| Formula | Symmetry | System | Functional | Average volume per atom [Å³ per atom] | measured |
|---|---|---|---|---|---|
| fcc metallic silver | - | - | PBE | 17.8 | volume = 17.06 Å³/atom (diffraction) |
| K2MgCrF6 | I4/mmm | - | PBE | 14.4 | - |
| Al2NP | R3m | +1.5% biaxial strain in the (0001) plane | LDA | 15.0 | - |
| fcc copper | - | - | PBEsol | 11.5 | volume = 11.79 Å³/atom (293 K, diffraction) |
| fct CoPt | - | - | SevenNet-0 (machine-learned potential) | 13.6 | volume = 13.34 Å³/atom (diffraction) |
| chalcopyrite AISe | - | - | PBE | 29.0 | volume = 27.27 Å³/atom (diffraction) |
| hafnium titanate | Pmmn | pressurized to 4 GPa | optB88-vdW | 10.4 | - |
| nickel monosilicide | F-43m | pressurized to 12 GPa | MACE-MPA-0 (machine-learned potential) | 15.2 | NiSi (Pnma) at ambient pressure: volume = 12.15 Å³/atom (diffraction) |
| Cu2MnGaSe4 | I-4 | +1.6% biaxial strain in the (001) plane | PBE | 22.8 | - |
| Mo4S5Se3 | P3m1 | - | PET-MAD-S 1.6+D3(BJ) (machine-learned potential) | 18.8 | - |
| silicon(IV) oxide | Ima2 | - | PBEsol | 18.2 | SiO2 (P3121): volume = 12.62 Å³/atom (diffraction) |
| CdSn2O3 | C2/m | -2.4% uniaxial strain parallel to [010] | PBE | 18.4 | - |
| beta-niobium subnitride | - | -2.4% equibiaxial strain in (0001) | PET-OMAD-S (machine-learned potential) | 12.9 | - |
| NbSi3C2Ge2 | P3m1 | - | PBEsol | 14.3 | - |
| SrPbTi2O6 | I-42m | +3% uniaxial strain parallel to [001] | PBE | 12.5 | - |
| Pb2HfRuO6 | C2/m | - | SevenNet-0 (machine-learned potential) | 13.4 | - |
| rock-salt germanium carbide | - | -1.5% equibiaxial strain in (001) | LAK | 10.2 | - |
| MgZn3O4 | P-43m | +3% uniaxial strain parallel to [001] | PBE | 12.4 | - |
| hafnium zirconate | P-4m2 | +3% equibiaxial strain in (001) | PBEsol | 11.5 | - |
| Mn2PtPd5 | P4/mmm | -1.6% equibiaxial strain in (110) | PET-OMat-S (machine-learned potential) | 14.8 | - |
| In6N2As3Sb | P3m1 | - | LAK | 26.2 | - |
| hcp elemental ruthenium | P63/mmc | -0.5% equibiaxial strain in (0001) | EAM (force field) | 13.5 | unstrained Ru (P63/mmc): volume = 13.57 Å³/atom (diffraction) |
| lanthanum disilicide | I4/mmm | - | r²SCAN | 26.1 | - |
| VCr | Pm-3m | - | PET-OMat-S (machine-learned potential) | 12.4 | - |